DFT results

Task: estimate the r2SCAN result for rock-salt CrN (Fm-3m).
Answer: bulk modulus K 267 GPa
As measured, it has a bulk modulus of 257 GPa (powder, 300 K, synchrotron X-ray diffraction in a large-volume press).

Task: estimate the r²SCAN+U result for MnInO3 (P63cm).
Answer: bulk modulus K 185 GPa

Task: estimate the r2SCAN result for Co15CrSc8 (R-3m, #166) (no spin).
Answer: bulk modulus K 175 GPa

Task: estimate the r2SCAN result for VPO5 (C2/c, #15).
Answer: bulk modulus K 135 GPa

Q: What does r2SCAN give for AlLiB4C4 (P21/c, #14)?
A: The bulk modulus K is 158 GPa.

Task: estimate the r2SCAN result for Fe3CoNi4B4 (Aem2).
Answer: bulk modulus K 254 GPa

Q: What does r2SCAN give for Al3ZnSc2 (Fmmm, #69)?
A: The bulk modulus K is 89 GPa.

Task: estimate the r2SCAN result for BN (Amm2, #38).
Answer: bulk modulus K 110 GPa
When BN (cubic, F-43m) is measured, the bulk modulus is 370 GPa.

Task: estimate the r²SCAN+rVV10 result for Sn2ZrO4 (P4/nmm, #129).
Answer: bulk modulus K 73 GPa

Task: estimate the r2SCAN result for Co4Fe3 (R-3, #148).
Answer: bulk modulus K 200 GPa

Task: estimate the r2SCAN result for CoMnY2Si2 (P21/m, #11).
Answer: bulk modulus K 92 GPa

Task: estimate the r2SCAN result for Hf2TeBr2 (P63/mmc, #194).
Answer: bulk modulus K 29 GPa